With SCAN+rVV10, we obtain for antimony(III) telluride (Sb2Te3) (space group P-3m1) a volume of 33.3 Å³ per atom. Measurements on Sb2Te3 (R-3m) find a volume of 31.24 Å³/atom (diffraction).
Calculations on WMo7 (space group Fm-3m) with PBEsol yield a density of states within about 0.2 eV of the Fermi level of 1.250 states/eV per atom.